Calculated properties

r²SCAN+rVV10 run on Au3Ag (space group P-6m2) finished: density of states within about 0.2 eV of the Fermi level = 0.274 states/eV per atom, mean Fermi velocity = 13.27 10⁵ m/s
GGA-PBEsol run on rocksalt MgO, +3% shear strain between [001] and [110] finished: calculated band gap = 4.50 eV; vs lab value: unstrained MgO (rock-salt, Fm-3m): band gap 7.8 eV (approximate)
HSE run on Pb3CdS2Se2 (space group R3m), +2.4% shear strain between [11-20] and [1-100] (remark: without LO-TO splitting) finished: top optical phonon = 236 cm-1
HSE run on Ca2RuRhGe2 (space group P-4m2) finished: density of states within about 0.2 eV of the Fermi level = 0.386 states/eV per atom
HSE run on LuCuAl (space group P63/mmc) finished: density of states within about 0.2 eV of the Fermi level = 0.384 states/eV per atom
HSE run on Be2SiCN4 (space group I212121) (remark: doubtful: it includes the strain energy of another functional's geometry) finished: energy of mixing from BeCN2 and BeSiN2 in the I-42d structure = 166.1 meV/atom
HISS run on Nb3Mo3AgAl (space group Pmm2) finished: density of states within about 0.2 eV of the Fermi level = 0.808 states/eV per atom
DD-PBE0 run on 1T-HfSe2 (space group P-3m1), +1.6% uniaxial strain along [1-100], other dimensions held finished: calculated smallest direct gap = 1.979 eV; vs lab value: unstrained HfSe2 (1T, P-3m1): smallest direct gap 2.02 eV (reflectivity)
PET-MAD-S 1.6 (machine-learned potential) run on Ba2Au (space group C2/m) finished: highest zone-centre vibration of the computed cell = 102.4 cm⁻¹
SevenNet-l3i5 (machine-learned potential) run on Mg4Al (space group Immm) finished: volume = 21.4 Å³/atom
r²SCAN run on RbTlInNbTe4 (space group I222) finished: calculated band gap = 1.22 eV
GGA-PBEsol run on IrRhPt10 (space group C2/m), +1.5% biaxial strain in the (001) plane finished: density of states within about 0.4 eV of the Fermi level = 1.514 states/eV per atom, energy relative to the unstrained cell = 6.111 meV/atom, mean in-plane stress, positive in tension = 4.218 GPa
evGW@r²SCAN run on ordered AgIn0.5Ga0.5Te2 (space group I-4), at 8 GPa finished: calculated smallest direct gap = 1.646 eV; vs lab value: AgIn0.5Ga0.5Te2 (alloy, I-42d): band gap 1.14 eV (film, optical absorption)
GGA-PBEsol run on Hf4AsSnN2 (space group P-6m2), on the lattice of Hf4AuSnN2 finished: density of states within about 0.2 eV of the Fermi level = 0.404 states/eV per atom
MS0 run on BaTaNO2 (space group P4mm) finished: mean electron mass = 0.52 m_e
HSE run on HfZrTaCu (space group I4/mmm) finished: energy of formation = 0.07 eV/atom
DFT-LDA run on Sc2O2Te (space group P-3m1) finished: density of states within about 0.2 eV of the Fermi level = 0.145 states/eV per atom
GGA-PBEsol run on Rb3YCl6 (space group R-3) finished: volume = 34.6 Å³/atom
EAM (force field) run on h-TiAl2, +4.5% shear strain between [100] and [001] finished: lowest optical phonon at the zone centre (negative if imaginary) = 199.7 cm⁻¹
r²SCAN+SOC run on ordered Ba0.5Sr0.5F (space group R-3m), -1.5% biaxial strain in the (0001) plane finished: volume = 27.9 Å³/atom
LAK run on ScAuIn (space group F-43m) finished: volume = 24.1 Å³/atom
SCAN run on ordered Rb1.5K0.5O (space group P-4m2) finished: hole mass (harmonic mean over directions) = 3.279 m_e
GGA-PBEsol run on RhPtZnGa (space group Pmmm) finished: lowest optical phonon at the zone centre (negative if imaginary) = 108.8 cm⁻¹, electron-phonon coupling constant λ = 0.200, electrons' mean free path at 300 K = 24.48 nm
HSE run on SrRuZn (space group P-6m2) finished: energy of formation = 0.27 eV/atom
MACE-MPA-0+D3(BJ) (machine-learned potential) run on Al8P5Sb3 (space group Pm), +2.25% biaxial strain in the (010) plane finished: lowest optical phonon at the zone centre (negative if imaginary) = 48.56 cm⁻¹
PET-OMat-S (machine-learned potential) run on In4Co4BiSb3 (space group P-43m), +2% uniaxial strain along [110], other dimensions held (remark: without LO-TO splitting) finished: top optical phonon = 179 cm-1
GGA-PBEsol run on Th2N2Se (space group P-3m1), +2% uniaxial strain along [1-100], other dimensions held finished: static permittivity = 22.2
SOGGA11 run on ordered Sn0.4Si0.6 (space group Imm2) finished: volume = 25.4 Å³/atom
r²SCAN+D3(BJ) run on SrOBr (space group C2/m), at 6 GPa finished: longest distance from Br to its first shell of neighbours = 3.069 Å, change in volume = -19.36 %
HISS run on MgHg3ZnTe5 (space group R3m), +2.4% uniaxial strain along [11-20] finished: calculated band gap = 0.77 eV
HSE run on Cu2IrMg (space group P4/mmm) (remark: without LO-TO splitting) finished: top optical phonon = 316 cm-1
r²SCAN run on Nb3Mo3Pt2 (space group R32) finished: volume = 16.4 Å³/atom